We ran DFT-PBEsol on orthorhombic ZnCd$_{2}$S$_{2}$Te (space group Imm2, orthorhombic) and found that its electron effective mass m* is 0.09 m_e. We ran DFT (r2SCAN) on cubic AlCu$_{2}$Ti (space group Fm$\bar{3}$m, cubic) and found that its E$_{f}$ is -0.34 eV per atom. We ran HISS+SOC on tetragonal GaCaBa (space group I4mm, tetragonal) and found that its computed energy band gap is 0.00 eV. When orthorhombic MnTi$_{3}$ (space group Immm, orthorhombic) (at 3 GPa) is calculated with DFT (r2SCAN), the a is 3.028 Å, the length of lattice vector b is 4.406 Å, the c is 8.899 Å, the mass density is 5.553 g cm⁻³, the mean nearest-neighbour distance is 2.493 Å and the shortest Ti nearest-neighbour distance is 2.433 Å. We ran r2SCAN+SOC on orthorhombic Sr$_{4}$SiGeO$_{8}$ (space group F222, orthorhombic) (+2.25% shear strain between [100] and [001]) and found that its computed minimum direct energy gap is 4.436 eV. When tetragonal CuNa$_{2}$SbS$_{4}$ (space group I$\bar{4}$2m, tetragonal) is calculated with PET-OMat-S (machine-learned potential), the cell volume per atom is 25.0 Å^3/atom. We ran DFT-PBEsol on moncheite (platinum ditelluride) (remark: without LO-TO splitting) and found that its ω$_{max}$(Γ) is 170 cm⁻¹. When rhombohedral Ga$_{2}$Tl$_{2}$Se$_{3}$Te (space group R3m, rhombohedral) is calculated with DFT (LDA) (remark: without LO-TO splitting), the ω$_{max}$(Γ) is 285 cm⁻¹. When hexagonal cesium dibromoiodate(I) (space group P6$_{3}$/mmc, hexagonal) is calculated with SCAN, the directional harmonic mean hole mass ⟨1/m$_{h}$*⟩⁻¹ is 1.968 m_e. When cubic ZnBa$_{2}$SeO$_{6}$ (space group Fm$\bar{3}$m, cubic) is calculated with DFT (r2SCAN), the a is 7.975 Å, the mass density is 6.743 g cm⁻³, the mean nearest-neighbour distance is 2.066 Å, the shortest Ba nearest-neighbour distance is 2.824 Å and the maximum first-shell bond length around barium is 2.824 Å. When orthorhombic PdNi$_{5}$Mg$_{3}$Sb$_{3}$ (space group Imm2, orthorhombic) is calculated with DFT-PBEsol, the cell volume per atom is 14.6 Å^3/atom. When MgRh2In (space group Fm-3m) is calculated with rSCAN, the computed energy band gap is 0.00 eV. We ran hybrid DFT (HSE06) on orthorhombic PbGe$_{2}$Si$_{5}$ (space group Pmm2, orthorhombic) and found that its computed energy band gap is 0.42 eV. We ran HISS on Ca4Au2AsP (space group P2/m) and found that its computed energy band gap is 0.67 eV. When AlTi (space group Cmme) is calculated with DFT-PBEsol (remark: doubtful: it relaxed to a cell whose proportions differ from the given one's by over 8%), the room-temperature resistivity is 44.2 micro-ohm cm. As measured, AlTi (phase not stated) has a resistivity of 48.5 μΩ cm (fused sample). When ZrVMo (space group P3m1) is calculated with optPBE-vdW, the DOS near E$_{F}$ (about ±0.2 eV) is 1.165 states/eV per atom, the mean Fermi velocity ⟨v$_{F}$⟩ is 3.203 10⁵ m/s, the Drude plasma energy ħω_p averaged over directions is 5.058 eV, the bare in-plane plasma frequency ω$_{p}$,ab is 4.579 eV, the c-axis Drude plasma frequency is 5.902 eV and the ρ × λ (directional average) is 7.951 10⁻¹⁶ Ω m². When tetragonal V$_{3}$TiC$_{2}$N$_{2}$ (space group I4/mmm, tetragonal) is calculated with DFT-PBEsol, the lowest optical-branch frequency at the BZ center (negative for an imaginary mode) is 196.9 cm⁻¹. When rhombohedral YIn$_{2}$Sc$_{4}$N$_{7}$ (space group R3m, rhombohedral) is calculated with BEEF-vdW (remark: doubtful: it includes the strain energy of another functional's geometry), the E$_{f}$ is -1.19 eV per atom. We ran r2SCAN+SOC on Rb2MnF4 (space group I4/mmm) (remark: not the ground state) and found that its net spin moment is 0.71 μB/atom. We ran SevenNet-0 (machine-learned potential) on cubic Ga$_{2}$Ba (space group Fd$\bar{3}$m, cubic) and found that its E$_{f}$ is -0.43 eV per atom. When monoclinic V$_{4}$Ta$_{2}$CN$_{2}$ (space group C2, monoclinic) is calculated with DFT-PBEsol, the elastic Debye temperature θ$_{D}$ is 573.8 K. When hexagonal CaBa$_{2}$Cl$_{6}$ (space group P$\bar{6}$2m, hexagonal) is calculated with PBE0-1/3+SOC, the lowest optical-branch frequency at the BZ center (negative for an imaginary mode) is 61.78 cm⁻¹. When titanium(IV) oxide-II (space group Pbcn, orthorhombic) (-0.5% biaxial strain in the (001) plane) is calculated with Buckingham (force field), the cell volume per atom is 9.9 Å^3/atom. Experiment gives unstrained TiO2 (P42/mnm) a volume of 10.41 Å³/atom (diffraction). When rhombohedral Zn$_{4}$HgSTe$_{4}$ (space group R3m, rhombohedral) is calculated with DFT-PBEsol, the cell volume per atom is 27.3 Å^3/atom.